TaVC (space group #156), B-for-C substitution, 1-in-9 replacement / r²SCAN / density of states within about 0.4 eV of the Fermi energy 0.451 states/eV per atom
MgSnAs₂, film, in (112̄0) orientation,, ~9 Å thick, indexed on the ordered crystal's axes, outermost As replaced by Sb / PBE / EA 4.50 eV
NbSi₃C₄ (space group #156), neutral Li interstitial, 32-site supercell / rSCAN / density of states within about 0.4 eV of the Fermi energy 0.279 states/eV per atom
MgCd₄STe₄ (space group #8) / PBE / theoretical width of the largest electronic gap close to E_F 0.805 eV / theoretical E_LUMO − E_HOMO 0.805 eV
K₂Pb₃P (space group #166) / LDA (remark: doubtful) / density of states within about 0.4 eV of the Fermi energy 0.416 states/eV per atom
Ni₄CuAuIn₆ (space group #71) / revPBE (remark: doubtful: it includes the strain energy of another functional's geometry) / mixing energy relative to Ni₂AuIn₃ and Ni₂CuIn₃ in the Cmmm structure 5.465 meV/atom
cesium strontium chloride (space group #63), (110) slab, film 12.4 angstroms in thickness / HSE06@PBE / EA 1.62 eV
Ir₄Pd₄Ge₃Si₅ (space group #6) / r²SCAN / density of states within about 0.4 eV of the Fermi energy 0.234 states/eV per atom
YGaO₃ (space group #167) / PBEsol / V/N 10.9 Å^3/atom
W2TiVO8 (space group Cmmm) / PBE (remark: doubtful) / density of states within about 0.4 eV of the Fermi energy 0.527 states/eV per atom / Voigt–Reuss–Hill shear modulus 117.5 GPa / Young's modulus E in the Hill approximation 303.8 GPa / VRH Poisson's ratio 0.293 / aggregate compressional wave velocity V_P 7.290 km s⁻¹ / S-wave velocity of the polycrystalline material 3.944 km s⁻¹
CdZnSe2 (space group R3m), (11-20) surface, 10.3 Å film / Stillinger-Weber (force field) / surface energy per unit area 0.83 J/m^2
fcc zinc metal, Sn substitutional, 1-in-27 replacement / PBEsol / substitution energy E_sub 0.58 eV
MgFeF₄ (space group #65), (100) slab, film 13.3 angstroms in thickness / LDA / vacuum work function 5.76 eV
CoPdSi₂ (space group #11) / PBE / V/N 13.3 Å^3/atom
WGeSi (space group #63), (001) slab, film 6.9 angstroms in thickness / PBE / density of states within about 0.2 eV of the Fermi energy 0.607 states/eV per atom
Fe12Pt2SiGe (space group I4/mmm) / MACE-MPA-0 (machine-learned potential) / bulk modulus B 162 GPa
In2GaAlN4 (space group P3m1), (11-20) surface, 5.1 Å film / TPSS (remark: doubtful: it includes the strain energy of another functional's geometry) / surface energy per unit area 1.43 J/m^2
Sn₄S₄SeTe₃ (space group #160), neutral S vacancy (site 1 of 2), 24-atom host supercell, chemical potentials taken from the elemental phases / PET-MAD-S 1.6 (machine-learned potential) / ΔE_f 1.42 eV
Cu₂NI (space group #5) / PET-OMAD-S (machine-learned potential) / V/N 19.3 Å^3/atom
HfZr2CN2 (space group Immm), (001) surface, 14.7 Å film / PBE / mean nearest-neighbour distance 2.243 angstrom / vertical distance between the film's topmost and bottommost nuclei 12.86 angstrom / shortest interatomic distance d_min 2.160 angstrom
chalcopyrite silver indium diselenide, (110) slab, film 8.8 angstroms in thickness / PBEsol+D3(BJ) / theoretical electronic band gap 0.96 eV; vs experiment: bulk AgInSe2 (chalcopyrite, I-42d): band gap = 1.24 eV (300 K)
polar orthorhombic zirconium oxide, (010) slab, film 10.2 angstroms in thickness / PBE / EA 3.77 eV; vs experiment: ZrO2 (phase not stated): electron affinity = 2.4 eV
Ge2SSe (space group P21/m), sheet, 1 layer / rev-vdW-DF2 / EA 3.50 eV
Cd₂SeTe (space group #160), (112̄0) slab, film 4.5 angstroms in thickness / PBEsol / mean nearest-neighbour distance 2.610 angstrom / vertical distance between the film's topmost and bottommost nuclei 2.957 angstrom / shortest interatomic distance d_min 2.561 angstrom
Zr₈N₈Cl₆IBr, 2D slab / r²SCAN / hole eff. mass (directional harmonic avg.) 0.502 m_0 / mixing energy relative to isostructural Zr₄N₄Cl₃Br and Zr₄N₄Cl₃I sheets 0.153 meV/atom
TaCo₂Al (space group #123), (110) slab, film 5.9 angstroms in thickness / PBE (remark: doubtful: it includes the strain energy of another functional's geometry) / surface energy per unit area 2.40 J/m^2
Ba2Sn (space group Pnma) / PBE / cell parameter a 8.839 angstrom / b lattice parameter 5.685 angstrom / c 10.71 angstrom / density 4.856 g/cm3 / mean nearest-neighbour distance 3.543 angstrom / shortest interatomic distance d_min 3.503 angstrom
dilithium cuprate (space group #71), (010) slab, film 5.6 angstroms in thickness / r²SCAN / magnetic moment per atom 0.20 μ_B/atom
lanthanum lutetium oxide (space group #156), (112̄0) slab, film 3.8 angstroms in thickness / PBE / EA 1.61 eV
Mg₂SnGeN₄ (space group #7) / PBEsol / avg. distance from Ge to its 4 NNs 1.873 angstrom
GaAl₃N₄ (space group #166), neutral O interstitial, 32-site supercell / HSE06@PBE / theoretical width of the largest electronic gap close to E_F 4.303 eV / theoretical E_LUMO − E_HOMO 4.303 eV; vs experiment: Al0.75Ga0.25N (alloy, wurtzite, P63mc): band gap = 5.25 eV (film, 300 K, deep-UV photoluminescence)
TiVO₄ (space group #31), (100) slab, film 7.4 angstroms in thickness / PBEsol / surface energy per unit area 0.43 J/m^2